First-principles data

Task: estimate the r2SCAN+rVV10 result for K2PdTeSe [Imm2, no. 44].
Answer: mean atomic volume 29 Å³/atom

Task: estimate the r2SCAN+U result for MgMn2(PO4)2 [P-1, no. 2].
Answer: mean atomic volume 12 Å³/atom

Q: What does r2SCAN+U+rVV10 give for K3Mn2I8 [R-3m]?
A: The mean atomic volume is 43 Å³/atom.

Task: estimate the r2SCAN+rVV10 result for Nb2Po4OCl10 [P-1, no. 2].
Answer: mean atomic volume 28 Å³/atom

Task: estimate the DFT (r2SCAN) result for Ti4Rh5Pt4 [I4/m, no. 87].
Answer: mean atomic volume 15 Å³/atom

Q: What does DFT (r2SCAN) give for MgZr12Al3 [P4/mmm, no. 123]?
A: The mean atomic volume is 21 Å³/atom.

Q: What does r2SCAN+rVV10 give for RbLi2PuBr6 [R3]?
A: The mean atomic volume is 30 Å³/atom.

Q: What does DFT (r2SCAN) give for NbPd3 [P63/mmc, no. 194]?
A: The mean atomic volume is 15 Å³/atom.
Experiment gives NbPd3 (I4/mmm) a volume of 14.90 Å³/atom (diffraction).